* Pb3Be2S5 [I4/mmm]: r2SCAN atomic volume 22.8 Å³ per atom
* ordered Mg0.5Hg0.5Se [P1]: HSE06 atomic volume 27.8 Å³ per atom
* Co2Cu4Al9 [P-3m1]: r2SCAN atomic volume 14.1 Å³ per atom
* CuNi5Sb2 [I4/mmm]: MACE-MPA-0 (machine-learned potential) atomic volume 13.2 Å³ per atom
* In6AlP5Sb2 [R3m], (0001) in-plane biaxial strain of -2.4%: MS-B86bl atomic volume 26.9 Å³ per atom
* MgPb3S3Se [R3m], (0001) in-plane biaxial strain of +1.5%: PBEsol atomic volume 24.6 Å³ per atom
* Ag2Cu3Al5 [Cm]: PET-OMAD-S (machine-learned potential) atomic volume 15.0 Å³ per atom
* molybdenum digermanide (MoGe2) [P6_222]: r2SCAN atomic volume 15.0 Å³ per atom; vs experimental value: MoGe2 (Pnma): volume = 15.65 Å³/atom (diffraction)
* Ca2Pt2Hg [Immm]: HISS+SOC atomic volume 22.3 Å³ per atom
* silver thioaluminate (AgAlS2) [Amm2]: PET-OMat-S (machine-learned potential) atomic volume 21.9 Å³ per atom; vs experimental value: AgAlS2 (P3m1): volume = 18.14 Å³/atom (diffraction)
* ordered Sn0.5Ge0.5Se [R-3m], uniaxially strained by +2% along [11-20]: mBEEF atomic volume 24.8 Å³ per atom
* Mg2CuAlTe4 [I-42m]: r2SCAN atomic volume 30.5 Å³ per atom
* SrCaMgPAs [Cmc21]: PBEsol atomic volume 25.3 Å³ per atom
* Ti2NbMn3 [P4/mmm], uniaxially strained by -0.75% along [001]: r2SCAN atomic volume 13.4 Å³ per atom
* Sc2Nb2Fe2SiGe3 [Cm], (100) in-plane biaxial strain of -0.75%: HSE06 atomic volume 15.5 Å³ per atom
* B5P2AsSb2 [C2]: PBEsol atomic volume 14.2 Å³ per atom